Calculated properties

Within DFT (PBE), Fe1 O6 Sr1 Ti1 Zr1 (space group #216) (in the SrCaZrTiO₆ lattice) is found to have a magnetization M of 0.40 Bohr magnetons per atom. CeLaCo2Si2 (space group P4mm) (+1% biaxial strain in the (001) plane, other dimensions held) was studied in DFT (PBEsol) (remark: doubtful), where its DOS within ~0.2 eV of E_F equals 1.281 states/eV per atom and its spin polarization P close to the Fermi level equals 72.17 %. Pd1 Pt1 Se4 (space group #14) was studied in PET-MAD-S 1.6 (machine-learned potential) (remark: doubtful: it includes the strain energy of another functional's geometry), where its formation energy per atom equals -0.32 eV per atom. Cd1 Te2 Zn1 (space group #156) was studied in DFT (r2SCAN) (remark: doubtful: it includes the strain energy of another functional's geometry), where its formation energy per atom equals -0.54 eV per atom. Within DFT (PBE), beta-Ge3N4 (space group P63/m) (+2.4% biaxial strain in the (0001) plane, other dimensions held) is found to have an E(ε) − E(0) of 17.95 meV/atom and an average in-plane stress (tensile positive) of 8.866 GPa. Within MACE-MPA-0 (machine-learned potential), bcc Ru (remark: doubtful: the cell is unstable against strain in DFT) is found to have an elastic stiffness constant C11 of 16.37 GPa, an elastic stiffness constant C12 of 347.1 GPa and an elastic stiffness constant C44 of 150.7 GPa. A 2D slab of Al2 S1 Se1 was studied in hybrid DFT (HSE06), where its ionization energy equals 6.65 eV. Within DFT (PBE), Al3 Cu1 (space group #221) is found to have a DOS within ~0.2 eV of E_F of 0.354 states/eV per atom, a G_Hill of 35.03 GPa, a Hill-averaged Young's modulus of 93.36 GPa, a relative energy vs. the Cmmm polymorph of 9.82 meV/atom, a polycrystalline transverse sound velocity of 2.982 km/s and a Debye temperature from elastic wave velocities of 401.8 K. Within SCAN, wurtzite ZnS (space group P63mc) is found to have an average electron effective mass of 0.20 m_e. Experiment gives it an electron mass of 0.28 m_e (experimental value quoted from Madelung's 1992 compilation). Cu1 Eu1 P1 (space group #194) was studied in DFT (LDA), where its magnetization M equals 2.32 Bohr magnetons per atom. Ag4TiS4 (space group I-42m) was studied in optB88-vdW, where its directionally averaged hole effective mass (harmonic mean) equals 1.277 m_e. Al1 O6 Y3 (space group #146) was studied in DFT (r2SCAN), where its bulk elastic modulus equals 155 GPa. Ca2 Mn1 O6 Ti1 (space group #123) was studied in DFT (PBE) (remark: not the ground state), where its largest on-site spin moment equals 2.334 Bohr magnetons. Within AM05, Ba2 La1 Nb1 O6 (space group #12) (ε_biax = -1.5% in the (010) plane) is found to have a directionally averaged hole effective mass (harmonic mean) of 1.522 m_e. Within SCAN, ZrPtGe (space group F-43m) (at 6 GPa) is found to have a computed minimum vertical band gap of 2.246 eV. Within PET-OMat-S (machine-learned potential), O4 Ti1 V1 (space group #44) is found to have a relative energy vs. the I4̄m2 polymorph of -2.44 meV/atom.